First-principles data

As measured, RhSi (P21/c) has a volume of 13.04 Å³/atom (diffraction). According to MS2, RhSi (rhodium monosilicide) [P2$_1$/c, #14] has a volume of 13.0 Å³ per atom.
Experiment gives K (Im-3m) a volume of 71.77 Å³/atom (66 K, diffraction). According to r2SCAN+D3, body-centered cubic elemental potassium has a volume of 74.1 Å³ per atom.
According to MS2, CaC2-type lutetium dicarbide has a volume of 12.6 Å³ per atom.
Measurements on GaTiNi2 (Fm-3m) find a volume of 12.71 Å³/atom (diffraction). According to r2SCAN+rVV10, Heusler GaTiNi$_2$ [Fm$\bar{3}$m, #225] has a volume of 12.3 Å³ per atom.
When Na2SiO3 (Cmc21) is measured, the volume is 12.58 Å³/atom (diffraction). At the r²SCAN level, Na$_2$SiO$_3$ (disodium metasilicate) [Cmc2$_1$, #36] shows a volume of 12.7 Å³ per atom.
Measurements on Pt2Nd (Fd-3m) find a volume of 18.98 Å³/atom (diffraction). At the r2SCAN+D4 level, C15 Pt$_2$Nd shows a volume of 19.3 Å³ per atom.
As measured, LuH2 (Fm-3m) has a volume of 10.62 Å³/atom (diffraction). At the SCAN level, fluorite-type LuH2 [Fm-3m] shows a volume of 10.2 Å³ per atom.
When NiS (R3m) is measured, the volume is 13.96 Å³/atom (diffraction). At the PBE0 level, millerite (nickel sulphide) shows a volume of 14.8 Å³ per atom.
When Ga2O3 (C2/m) is measured, the volume is 10.44 Å³/atom (273 K, diffraction). At the r2SCAN0 level, beta-gallia shows a volume of 10.3 Å³ per atom.
Experimentally, IrSi (Pnma) has a volume of 13.99 Å³/atom (diffraction). At the r2SCAN+rVV10 level, orthorhombic iridium monosilicide shows a volume of 14.0 Å³ per atom.
In the lab, RhSb3 (Im-3) shows a volume of 24.59 Å³/atom (diffraction). According to BEEF-vdW, RhSb$_3$ (rhodium triantimonide) [Im$\bar{3}$, #204] has a volume of 26.4 Å³ per atom.
Experimentally, Bi2ZnB2O7 (Pba2) has a volume of 12.13 Å³/atom (293 K, diffraction). At the r2SCAN0 level, orthorhombic Bi₂ZnB₂O₇ [No. 32] shows a volume of 12.0 Å³ per atom.
When AgGaTe2 (I-42d) is measured, the volume is 29.51 Å³/atom (diffraction). At the AM05 level, chalcopyrite silver gallium ditelluride shows a volume of 30.1 Å³ per atom.
At the r²SCAN level, YAu3 [Pmmn] shows a volume of 19.8 Å³ per atom.
In experiments on LaNi5 (P6/mmm), the volume is 14.46 Å³/atom (diffraction). According to HSE06, CaCu5-type LaNi5 [P6/mmm] has a volume of 14.7 Å³ per atom.
In experiments on RhSe2 (Pa-3), the volume is 17.84 Å³/atom (diffraction). At the optB88-vdW level, pyrite-type rhodium diselenide [Pa$\bar{3}$, #205] shows a volume of 19.0 Å³ per atom.
According to HSE06, Mg3Cd [P63/mmc] has a volume of 21.9 Å³ per atom.
Measurements on ZnCa2Si2O7 (P-421m) find a volume of 12.80 Å³/atom (diffraction). At the PBE level, hardystonite (ZnCa$_2$Si$_2$O$_7$) shows a volume of 13.1 Å³ per atom.
In experiments on NaYbS2 (R-3m), the volume is 22.07 Å³/atom (diffraction). According to MS2, sodium ytterbium sulfide (NaYbS$_2$) [R$\bar{3}$m, #166] has a volume of 21.8 Å³ per atom.
As measured, IrS2 (Pnma) has a volume of 16.54 Å³/atom (diffraction). According to r²SCAN, IrS$_2$ (iridium disulphide) [Pnma, #62] has a volume of 16.9 Å³ per atom.
Experimentally, Mo3Si (Pm-3n) has a volume of 14.61 Å³/atom (diffraction). According to BLYP, Cr3Si-type trimolybdenum silicide has a volume of 15.4 Å³ per atom.
As measured, Ga4SnSe7 (Pc) has a volume of 26.25 Å³/atom (293 K, diffraction). At the MS2 level, gallium tin selenide (Ga$_4$SnSe$_7$) [Pc, #7] shows a volume of 27.0 Å³ per atom.
In experiments on Na2S2 (R-3m), the volume is 26.23 Å³/atom (diffraction). At the r2SCAN+D3 level, β-Na2S2 [P63/mmc] shows a volume of 21.3 Å³ per atom.
In experiments on YFeO3 (Pnma), the volume is 11.19 Å³/atom (diffraction). At the HSE06+D3 level, orthorhombic YFeO3 [Pnma] shows a volume of 11.0 Å³ per atom.
When HfO2 (P21/c) is measured, the volume is 11.53 Å³/atom (diffraction). According to HSE06+D3, monoclinic hafnium dioxide [P2$_1$/c, #14] has a volume of 11.3 Å³ per atom.
Experimentally, VCo3 (P6/mmm) has a volume of 11.21 Å³/atom (diffraction). At the r2SCANh level, intermetallic VCo$_3$ [P6$_3$/mmc, #194] shows a volume of 11.9 Å³ per atom.
In experiments on TlI (Pm-3m), the volume is 36.99 Å³/atom (diffraction). According to BEEF-vdW, CsCl-type TlI [Pm-3m] has a volume of 41.3 Å³ per atom.
At the revPBE+D3 level, CuBaSeF [P4/nmm, #129] shows a volume of 19.9 Å³ per atom.
In the lab, TiNiSn (F-43m) shows a volume of 17.44 Å³/atom (diffraction). According to LDA, half-Heusler titanium nickel stannide [F$\bar{4}$3m, #216] has a volume of 16.4 Å³ per atom.
In the lab, LuPd (Pm-3m) shows a volume of 19.91 Å³/atom (diffraction). At the AM05 level, CsCl-type LuPd [Pm-3m] shows a volume of 19.6 Å³ per atom.
In the lab, CeMoO4Cl (Pc) shows a volume of 15.71 Å³/atom (297 K, diffraction). At the HSE06 level, CeMoO4Cl [Pc] shows a volume of 15.9 Å³ per atom.
Measurements on CdCr2Se4 (Fd-3m) find a volume of 22.07 Å³/atom (diffraction). According to PBEsol, cadmium selenochromite spinel has a volume of 21.7 Å³ per atom.